First-principles data

formula, space group, case, experiment, theory, result
Ti3TaAl8, Imm2, +1% biaxial strain in the (010) plane, -, EAM (force field), average volume per atom 17.1 Å^3/atom
cubic perovskite PbZrO3, -, -, -, r2SCANh, calculated VBM–CBM gap 3.51 eV
cubic Cs2AgSbCl6, -, +3% biaxial strain in the (001) plane, "unstrained Cs2AgSbCl6 (Fm-3m): volume = 30.32 Å³/atom (213 K, diffraction)", PET-OMat-S (machine-learned potential), average volume per atom 32.9 Å^3/atom
ordered W0.5Mo0.5Se2, -, "2D slab, +1.2% biaxial strain in its plane", -, GFN1-xTB (tight binding), strain energy per atom 3.062 meV per atom; mean in-plane 2D stress (positive = tensile) 1.248 N/m
ordered Hf0.6Zr0.4N, R-3m, at 8 GPa, -, DFT (PBEsol), N(E) within ~0.2 eV of E_F 0.313 states/eV per atom
WN, P63/mmc, -, -, DFT (LDA), calculated VBM–CBM gap 0.00 eV
Cd3Mg3S4Se2, P3m1, -, -, PET-OMAD-S (machine-learned potential), E_form -0.97 eV per atom
modified pyrochlore RbNiCrF6, Imma, -, -, PBE+U, maximum site-projected spin moment 2.900 μ_B